First-principles data

We ran SevenNet-l3i5 (machine-learned potential) on GaScO3 in R32 and found that its V/N is 11 Å³/atom.

We ran SevenNet-0 (machine-learned potential) on theta-TaN in P-6m2 and found that its V/N is 11 Å³/atom. In the lab, it shows a volume of 10.78 Å³/atom (diffraction).

When SnCoO3 in R-3 is calculated with DFT (PBEsol), the V/N is 11 Å³/atom.

We ran PET-OMat-S (machine-learned potential) on EuGeN2 in P3m1 and found that its V/N is 16 Å³/atom.